Calculated properties

At the DFT-r2SCAN level, the (010) surface of TaBi3O7 (space group C222_1) shows a surface energy of 0.51 J/m².

At the DFT-r2SCAN level, the (101) surface of As2Se5 (space group P-1) shows a surface energy of 0.16 J/m².

At the a hydrogen-like model (on r2SCAN's band mass) level, B on Si's site in 3C-SiC (space group F-43m) (remark: a hydrogen-like estimate) shows a min(ET − EV, EC − ET) for the deepest defect level of 0.18 eV and an EA − EV of the dopant of 0.18 eV.

At the DFT-r2SCAN level, V_{N} (q = 0) in Zr3InN2 (space group P6_3/mmc) shows a change in total cell magnetization due to one vacancy of 0.00 μB.

According to r2SCAN+U, IrNi15Sr16O48 (space group P-1) has a shear elastic modulus of 37 GPa and a modulus of elasticity in tension of 100 GPa.

At the DFT-r2SCAN level, Y2Ti3O8Cl2 (space group Pbcn) shows a mass per unit volume of 4.19 g cm⁻³, a decomposition energy (negative if stable) of 15 meV atom⁻¹ and an energy of cohesion of 6.55 eV/atom.

At the r2SCAN+U level, Ni8Zn7MgO16 (space group R-3m) shows a mass per unit volume of 6.65 g cm⁻³ and a decomposition energy (negative if stable) of 56 meV atom⁻¹.

According to the study of doping limits (r2SCAN, against HSE06's band edges), BaNa2Si2O6 (space group P2_1) has an E_CBM − E_pin for n-type doping of 0.99 eV and a p-type doping limit above the VBM of 1.22 eV.

According to r2SCAN+D4, Ge4TeS3 (space group P-1) has a cell volume per atom of 23.5 Å³ per atom.

At the the study of a defect (r2SCAN+rVV10, against HSE06's band edges) level, Zn_{i} in β-As2Te3 (space group R-3m) shows an E_f(defect) at EF = (EV + EC)/2 for the most favorable chemical potentials of 1.37 eV and an interstitial formation energy at mid-gap (elemental reference) of 0.30 eV.

At the DFT-r2SCAN level, the (21-30) surface of Al3PtPa2 (space group P6_3/mmc) shows a surface energy of 1.71 J/m².

At the the study of doping limits (r2SCAN, against HSE06's band edges) level, CuHg2GaTe4 (space group I-4) shows an E_CBM − E_pin for n-type doping of -0.11 eV, a p-type doping limit above the VBM of -0.01 eV and a doping limit (lesser of n-type and p-type) of -0.11 eV.

At the DFT-r2SCAN level, the (111) surface of Fe2TaB2 (space group P4/mbm) (remark: on (111), next to Fe and Ta) shows a dissociation barrier of adsorbed H2 (r2SCAN) of 0.06 eV, an energy of the H2 dissociation transition state with the r2SCAN functional of -0.56 eV and a r2SCAN final-state (FS) energy of H2 split into neighbouring adsorbates of -1.28 eV.

At the r2SCAN, averaged at 300 K, over all directions level, ZnMg2O3 (space group P-3m1) shows a direction-averaged hole mass of 2.70 m₀.

According to r2SCAN+rVV10, Ge3Sb2O9 (space group P6_3/m) has a cell volume per atom of 14.7 Å³ per atom. In the lab, it shows a volume of 14.83 Å³/atom (diffraction).

According to DFT-HSE06, defect chalcopyrite HgGa2Te4 (space group I-4) has a calculated energy band gap of 1.53 eV.